formula, symmetry, system, functional, remark, volume per atom [Å³/atom], measured
Zr6PtGa2, P-62m, -, DFT (PBE), -, 20.7, -
Sn2Hg3Se4Te, "I4mm, no. 107", -, PET-MAD-S 1.6 (machine-learned potential), -, 26.4, -
NaLaTi2O6 (sodium lanthanum titanate), "P4/mmm, no. 123", -, MACE-MPA-0 (machine-learned potential), -, 12.0, -
Ge2SnSiO8, "Immm, no. 71", -1.6% biaxial strain in the (010) plane, rigid-ion Morse (force field), -, 9.6, -
Mg3Ni3As4, P-43m, -, DFT (PBEsol), -, 18.0, -
Cd3Zn3S5Se, "P3m1, no. 156", -, DFT (PBEsol), -, 22.5, -
NbV3O8, Cm, -, DFT (r2SCAN), -, 12.0, -
ordered Si0.375Ge0.625, "P-43m, no. 215", -, DFT (PBE), -, 22.4, -
matlockite PbFCl, -, -, DFT (PBEsol), -, 19.8, volume 20.31 Å³/atom (diffraction)
MoSn2, "P6222, no. 180", -, DFT (LDA), -, 19.0, -
ordered Ge0.25Si0.75O2, "C2, no. 5", -, SevenNet-0 (machine-learned potential), -, 15.4, -
In3P2As, "P3m1, no. 156", -, GFN1-xTB (tight binding), -, 27.0, -
Ni3Ag3Sn2, Pmm2, -, MACE-MPA-0 (machine-learned potential), -, 16.1, -
zinc-blende gallium monoarsenide, "F-43m, no. 216", +3% uniaxial strain along [110], bond-order (force field), -, 23.0, unstrained GaAs (F-43m): volume 22.59 Å³/atom (diffraction)
WMo3S8, Imm2, -, GFN1-xTB (tight binding), doubtful: it relaxed to a cell whose proportions differ from the given one's by over 8%, 17.6, -
Na3LiZn2S4, "Imm2, no. 44", +0.8% uniaxial strain along [100], DFT (PBEsol), -, 19.5, -